| crystal | symmetry | case | method | result | measured |
|---|---|---|---|---|---|
| defect chalcopyrite ZnGa2S4 | I-4 | - | r²SCAN with HSE06 band edges | p-type limit of EF − EV 1.15 eV; n-type doping limit (E_CBM − EF) 0.76 eV | - |
| Zn0.25Mg0.75Al2O4 | Fd-3m | random alloy | DFT-r2SCAN | mean separation between nearest-neighbor zinc and oxygen atoms 1.95 Å; mean separation between nearest-neighbor magnesium and oxygen atoms 1.94 Å | - |
| SnS | P2₁2₁2₁ | (100) slab, outermost layer Sn, subsurface Sn and S, from the bulk band edges | r²SCAN+rVV10 | E_vac − E_VBM 5.3 eV | SnS (Pnma): ionisation energy = 4.71 eV (single crystal, (100) face, XPS valence band edge and secondary electron cutoff) |
| Ta₃GaC₂ | P6₃/mmc | (101̄0) slab, outermost layer 0.5 Ga (out of TaGa), subsurface Ta (out of TaC), C (out of TaC), TaGa₀.₅ (out of TaGa) and TaC | DFT-r2SCAN | Ga surface-atom displacement along the outward normal, referenced to the slab center -0.15 Å | - |